DFT results

crystal & symmetry & case & theory & remark & result & measured \\
\hline
CuTe & Fm-3m & (110) surface, 7.6 Å film & PBE+D3(BJ) & - & WF 4.59 eV & - \\
FePtPdNi & Pmmm & Co substituting for Pt, 25% Co & LDA & - & N(E) within ~0.4 eV of E$_F$ 0.976 states/eV per atom; DOS spin polarization near E$_F$ -45.96 %; total spin magnetic moment of the cell 19.02 μ_B; largest atomic spin magnetic moment 2.982 μ_B & - \\
Lu$_3$NbO$_7$ & Cmcm & - & MACE-MPA-0 (machine-learned potential) & - & formation energy -3.48 eV per atom & - \\
S$_2$SnSr & P2$_1$/c & - & rev-vdW-DF2 & - & theoretical lowest direct band-gap energy E$_{dir}$ 1.417 eV & - \\
NW & P6$_3$mc & (10-10)-oriented surface, 7.5 Å thin film & RPBE & - & WF 4.21 eV & NW (phase not stated): work function 5 eV \\
MoSTe & P-3m1 & sheet, 3 layers & PBE+D3(BJ) & doubtful & IP 3.65 eV & - \\
clinopyroxene GeMgO$_3$ & C2/c & (001)-oriented surface, 7.6 Å thin film & LDA & doubtful: it includes the strain energy of another functional's geometry & surface energy γ 1.58 J/m² & - \\
Ge$_2$NiPt & Pmn2$_1$ & (100)-oriented surface, 5.4 Å thin film & GGA-PBEsol & - & WF 4.66 eV & - \\
D022 NbAl3 & I4/mmm & (100) surface, 5.8 Å film & rVV10+SOC & doubtful: it includes the strain energy of another functional's geometry & surface energy γ 2.12 J/m² & - \\
Ga$_3$S$_4$Sb & I4/mmm & (100)-oriented surface, 8.1 Å thin film & GGA-PBEsol & - & WF 4.25 eV & - \\
CuCrAsBr & R3m & (11-20) surface, 5.6 Å film & GGA-PBE & - & mean nearest-neighbor separation 2.350 angstrom; distance between the top and bottom atomic planes of the slab 4.333 angstrom; closest atom–atom distance 2.283 angstrom & - \\
AuSi$_3$Sr & I4mm & (100)-oriented surface, 4.5 Å thin film & r²SCAN & - & WF 4.07 eV & - \\
Rb2O & R-3m & - & GGA-PBE & - & length of lattice vector a 4.281 angstrom; lattice parameter c 19.59 angstrom; ρ 2.995 g/cm3; mean nearest-neighbor separation 2.794 angstrom; closest atom–atom distance 2.794 angstrom & Rb2O (cubic, Fm-3m): density 4 g/cm³ (298 K) \\
CdHgSeTe & R3m & (11-20) surface, 4.5 Å film & HSEsol & - & theoretical energy gap 2.34 eV & - \\
AgTeTl & Pnma & (010)-oriented surface, 4.8 Å thin film & LDA & - & EA 3.47 eV & - \\
cerussite (CO$_3$Pb) & - & (010)-oriented surface, 10.5 Å thin film & GGA-PBEsol & - & EA 3.39 eV & - \\
MoS$_2$Se$_2$Ta & P-6m2 & phosphorus replacing sulfur, site fraction 1/8 & r²SCAN+D3(BJ) & - & ΔE$_{sub}$ 2.18 eV & - \\
B2 AlNi & Pm-3m & - & GGA-PBE & - & cell volume per atom 12.1 Å^3/atom & volume 11.96 Å³/atom (diffraction) \\
AgCu$_2$Sn & - & (100)-oriented film, slab thickness of about 9 Å, indexed in the ordered cell, Sn atoms nearest the surface replaced with Al & GGA-PBE & - & N(E) within ~0.2 eV of E$_F$ 0.372 states/eV per atom & - \\
AlN & F-43m & - & GGA-PBEsol & - & length of lattice vector a 4.378 angstrom; ρ 3.245 g/cm3; mean nearest-neighbor separation 1.896 angstrom; closest atom–atom distance 1.896 angstrom & a = 4.38 Å (zincblende, metastable polytype); AlN (2H, P63mc): density 3.26 g/cm³ \\
LaYCl6 & P-6 & - & PET-OMat-S+D3(BJ) (machine-learned potential) & - & incompressibility 38 GPa & - \\
GeSSe & P2/m & 2D form, layer number N = 1 & PBE+D3(BJ) & - & WF 5.69 eV & - \\
Li2CdPd & Fm-3m & Ga substituting for Pd, 1 in 8 & PET-OMat-S (machine-learned potential) & - & ΔE$_{sub}$ 0.53 eV & - \\
MgCdPb2O4 & I4mm & - & LDA & - & theoretical energy gap 0.19 eV & - \\
AsB$_3$N$_2$ & Cm & - & mBJ & - & theoretical widest gap in the density of states around E$_F$ 1.862 eV; theoretical E$_{LUMO}$ − E$_{HOMO}$ 1.862 eV & - \\
AlNa$_3$P$_2$ & Ibam & - & MACE-MPA-0 (machine-learned potential) & - & cell volume per atom 22.5 Å^3/atom & volume 22.63 Å³/atom (diffraction) \\
WC & P63mc & (10-10) surface, 10.8 Å film & GGA-PBE & - & surface energy γ 1.69 J/m² & WC (P-6m2): mean surface energy 2.8 J/m² \\
Fe$_3$Ni & Cmmm & - & PET-OMat-S (machine-learned potential) & - & cell volume per atom 11.4 Å^3/atom & - \\
Hf$_2$N$_3$Ti & I4/mmm & (110)-oriented surface, 6.7 Å thin film & SevenNet-0 (machine-learned potential) & - & surface energy γ 1.41 J/m² & - \\
ordered Cd$_{0.5}$Hg$_{0.5}$S$_{0.5}$Te$_{0.5}$ & R3m & - & GGA-PBE & doubtful: it includes the strain energy of another functional's geometry & formation energy -0.26 eV per atom & - \\
ZrSeTe & P3m1 & sheet, 1 layer & PBE+D3(BJ) & - & mean nearest-neighbor separation 2.755 angstrom; vertical distance between the top and bottom atoms 3.406 angstrom; length of lattice vector a 3.830 angstrom & - \\
breithauptite (NiSb) & P6$_3$/mmc & (10-10)-oriented surface, 10.3 Å thin film & GGA-PBE & - & WF 4.46 eV & - \\